DFT results

With r2SCAN meta-GGA, we obtain for the Al_{In} defect in InGa3P2Sb2 in #5 (1 in every 4 substituted) a length of lattice vector a of 13.00 Å, a b-axis lattice constant of 5.882 Å, a c-axis length of 5.889 Å, a ⟨dNN⟩ (dopant site, 4-fold coordination) of 2.540 Å and a relative variation of the volume per atom of -1.228 %.
Calculations on Co2AgCu in #156 with DFT (PBEsol) yield a length of lattice vector a of 2.595 Å and a c-axis length of 25.36 Å.
With r2SCAN meta-GGA, we obtain for LaRhPdGa2 in #129 a length of lattice vector a of 4.367 Å and a c-axis length of 10.05 Å.
Calculations on Al4P2AsSb in #82 with r2SCAN meta-GGA yield a length of lattice vector a of 5.702 Å and a c-axis length of 11.35 Å.
Calculations on Nb substituting for W (site 2 of 3) in W3MoSe3Te5 in Cm (1 in 6) with r2SCAN+rVV10 yield a length of lattice vector a of 28.26 Å, a b-axis lattice constant of 3.471 Å, a c-axis length of 6.009 Å, a ⟨dNN⟩ (dopant site, 6-fold coordination) of 2.702 Å and a relative variation of the volume per atom of 0.439 %.
With r2SCAN meta-GGA, we obtain for the P_{As} defect (4-fold site) in Ca2Cu4GeAs3 in #21 (1 in every 9 substituted) a length of lattice vector a of 5.777 Å, a b-axis lattice constant of 5.790 Å, a c-axis length of 10.33 Å, a ⟨dNN⟩ (dopant site, 4-fold coordination) of 2.378 Å and a relative variation of the volume per atom of -0.875 %.
With r2SCAN meta-GGA, we obtain for the Cr_{Ta} defect in rock-salt TaC (1 in every 16 substituted) a length of lattice vector a of 4.451 Å, a ⟨dNN⟩ (dopant site, 6-fold coordination) of 2.193 Å and a relative variation of the volume per atom of -0.757 %.
Calculations on the Na_{Rb} defect in RbI3 in #62 (1 in every 8 substituted) with r2SCAN meta-GGA yield a length of lattice vector a of 10.82 Å, a b-axis lattice constant of 6.706 Å, a c-axis length of 9.984 Å, a ⟨dNN⟩ (dopant site, 10-fold coordination) of 3.862 Å and a relative variation of the volume per atom of -1.043 %.
With HSE06 hybrid DFT, we obtain for CaZnSbH in #166 a length of lattice vector a of 4.380 Å, a c-axis length of 30.63 Å, a density of 4.467 g/cm3, a ⟨dNN⟩ of 2.253 Å and a minimum interatomic distance of 1.722 Å.
With r2SCAN meta-GGA, we obtain for CaAg2GaS4 in #121 a length of lattice vector a of 6.864 Å and a c-axis length of 7.096 Å.
Calculations on InBiTe2 in #166 with r2SCAN meta-GGA yield a length of lattice vector a of 4.550 Å, a c-axis length of 22.58 Å, a density of 7.127 g/cm3, a ⟨dNN⟩ of 3.209 Å and a minimum interatomic distance of 3.187 Å.
Calculations on Sc substituting for Zr (site 1 of 2) in Ti2Zr2MoC5 in R3m (1 in 8) with r2SCAN meta-GGA yield a length of lattice vector a of 3.167 Å, a c-axis length of 38.88 Å, a ⟨dNN⟩ (dopant site, 6-fold coordination) of 2.299 Å and a relative variation of the volume per atom of -0.363 %.
Calculations on InGa3As2Sb2 in #25 with r2SCAN meta-GGA yield a length of lattice vector a of 4.233 Å, a b-axis lattice constant of 8.520 Å and a c-axis length of 6.023 Å.
With r2SCAN meta-GGA, we obtain for Zr3Ti3Sn2Si in P-62m a length of lattice vector a of 7.284 Å and a c-axis length of 3.882 Å.
With r2SCAN meta-GGA, we obtain for D022 NbPd3 in I4/mmm a length of lattice vector a of 11.70 Å and a c-axis length of 8.026 Å. Experimentally, NbPd3 (I4/mmm) has a = 3.87, c = 7.96 Å (diffraction).
Calculations on a two-dimensional structure of ZrTe with r2SCAN meta-GGA yield a length of lattice vector a of 3.785 Å and a thickness d from the bottommost to the topmost atom of 4.311 Å.